Computed values

formula & symmetry & case & functional & longitudinal wave speed cL in a polycrystal [km s⁻¹] & transverse acoustic velocity vT in polycrystalline form [km s⁻¹] & Debye temperature from elastic constants [K] & measured \\
\hline
LiPb & P4/mmm & - & DFT-r2SCAN & 2.595 & 1.309 & 155.4 & - \\
CuFe2Se4 & Fd-3m & - & SevenNet-l3i5 (machine-learned potential) & 4.313 & 1.971 & 250.4 & - \\
cubic barium tin oxide & - & - & DFT-PBEsol & 6.246 & 3.682 & 502.3 & longitudinal speed of sound = 6.37 km/s (at 95% of full density, at room temperature, by ultrasonic pulse-echo, on a polycrystal), transverse speed of sound = 3.81 km/s (at 95% of the theoretical density, at room temperature, by ultrasonic pulse-echo, on a sintered polycrystal), Debye temperature = 522 K (ceramic, from elastic constants, 95% dense, ultrasonic pulse-echo) \\
B2 nickel monoaluminide & Pm3̄m & using the IrAl cell parameters & MACE-MPA-0 (machine-learned potential) & 5.013 & 2.695 & 375.0 & - \\
aluminum & - & - & CHGNet 0.3.0 (machine-learned potential) & 4.840 & 1.856 & 246.1 & longitudinal speed of sound = 6374 m/s (293 K), transverse speed of sound = 3.04 km/s (approximate), Debye temperature = 428 K (fcc) \\
RbKCa2F6 & Fm-3m & - & SevenNet-l3i5 (machine-learned potential) & 5.291 & 3.019 & 379.5 & - \\
VFe2Al & Fm-3m & - & SevenNet-l3i5 (machine-learned potential) & 6.519 & 2.834 & 420.7 & - \\
SiGe & P63/mmc & - & DFT-PBEsol & 5.048 & 2.461 & 315.2 & - \\